Crystal	Space group	Case	Functional	Remark	Result	experimental value
vacancy-ordered double perovskite K2TiCl6	Fm-3m	+0.8% uniaxial strain along [110]	DFT-PBEsol	doubtful	mh* (harmonic average over directions) 1.375 m₀	-
In3AlN4	Pm	+3% biaxial strain in the (001) plane, other dimensions held	HSE06@PBE	-	calculated minimum direct energy gap 1.101 eV	-
Co	Im-3m	-	CHGNet 0.3.0 (machine-learned potential)	-	cell volume per atom 11.0 Å3/atom	Co (Fm-3m): volume 11.13 Å³/atom (diffraction)
rutile NiF2	P42/mnm	+1.6% biaxial strain in the (001) plane, other dimensions held	DFT-PBEsol	-	calculated minimum direct energy gap 1.112 eV	unstrained NiF2 (P42/mnm): band gap 9.0 eV
Y2TaNbO8	C2, monoclinic	(010) plane strained biaxially by -2.4%	DFT-PBEsol	-	calculated bandgap energy 3.60 eV	-
SiO2	P6222, hexagonal	-	DFT (r2SCAN)	-	cell volume per atom 13.9 Å3/atom	volume 13.23 Å³/atom (diffraction)
Al2InGaO6	R3	-	HSE06@PBE	-	calculated minimum direct energy gap 5.084 eV	-
SnGe	Pmma, orthorhombic	at a pressure of 6 GPa	PET-MAD-S 1.6 (machine-learned potential)	-	cell volume per atom 26.4 Å3/atom	-
NbMoIrAg	Pmm2	on the lattice of WMoIrAg	DFT (LDA)	-	calculated bandgap energy 0.00 eV	-
TlBiMo2O6	Pmm2, orthorhombic	(100) plane strained biaxially by -1.5%	rev-vdW-DF2	-	density of states within about 0.2 eV of the Fermi energy 0.331 states/eV per atom; mean in-plane normal stress in the tension-positive convention -5.589 GPa	-
Sr2SnPbO6	Fm-3m, cubic	-	MACE-MPA-0+D3(BJ) (machine-learned potential)	-	longitudinal acoustic velocity (polycrystalline average) 5.756 km s⁻¹; S-wave velocity of the polycrystalline material 3.156 km s⁻¹; Debye temperature from elastic wave velocities 428.9 K	-
Na4LiBr5	I4/mmm, tetragonal	-1% [001] uniaxial strain	DFT-PBE	without LO-TO splitting	highest phonon wavenumber at q = 0 (without LO–TO splitting) 240 cm⁻¹	-
Pb5SSe2Te2	R3m	-	DFT-PBEsol	doubtful	mh* (harmonic average over directions) 0.107 m₀	-
RbFeRhF6	Imma	-	PBE+U	-	cell volume per atom 16.4 Å3/atom	-
Ba2TiSnO6	P4/mmm, tetragonal	(001) plane strained biaxially by -1%	CHGNet 0.3.0 (machine-learned potential)	-	energy relative to the unstrained structure 2.411 meV/atom; mean in-plane normal stress in the tension-positive convention -2.769 GPa	-
FeCoB2	P21/m, monoclinic	-0.75% [010] uniaxial strain	DFT-PBE	-	density of states within about 0.2 eV of the Fermi energy 0.649 states/eV per atom; spin polarization P close to the Fermi level -65.69 %; largest local spin magnetic moment μ_spin 1.110 Bohr magnetons; energy relative to the unstrained structure 0.395 meV/atom; uniaxial normal stress (compression negative) -2.169 GPa	-
RuWCN	Pmm2, orthorhombic	-	DFT (LDA)	-	density of states within about 0.2 eV of the Fermi energy 0.786 states/eV per atom; average Fermi velocity 3.029 10⁵ m/s; largest local spin magnetic moment μ_spin 0.000 Bohr magnetons	-
In4Ga2Se5S	-	sheet, +1.5% biaxial strain in its plane	DFT-PBEsol	-	electron band mass 0.17 m₀	-
Mo2N	R-3m, rhombohedral	sheared by +2.25% between the [0001] and [1-100] axes	DFT-PBE	-	density of states within about 0.2 eV of the Fermi energy 0.559 states/eV per atom; average Fermi velocity 4.196 10⁵ m/s	-
InSnO3Br	Pmmm	+2.4% biaxial strain in the (001) plane, other dimensions held	DFT-PBEsol	-	mean in-plane normal stress in the tension-positive convention 6.364 GPa	-
Cd3F2Br4	I4/mmm	+2.4% biaxial strain in the (001) plane, other dimensions held	SevenNet-0 (machine-learned potential)	-	energy relative to the unstrained structure 5.942 meV/atom; mean in-plane normal stress in the tension-positive convention 1.166 GPa	-
In4GaBP6	Cm, monoclinic	-	PET-OMAD-S (machine-learned potential)	-	Debye temperature from elastic wave velocities 337.1 K	-
BaCaCd2O4	P4/mmm	on the lattice of SrCaCd2O4	DFT-PBE	-	density of states within about 0.2 eV of the Fermi energy 0.097 states/eV per atom	-
Y2PdInSn4	P4/mmm, tetragonal	+3% [110] uniaxial strain	DFT-PBEsol	-	cell volume per atom 23.1 Å3/atom	-